Cd5(BO3)3Cl (Cm): theory against experiment

Volume: calculated: r2SCAN 12.61 Å³/atom | lab: 12.50 Å³/atom (296 K, diffraction)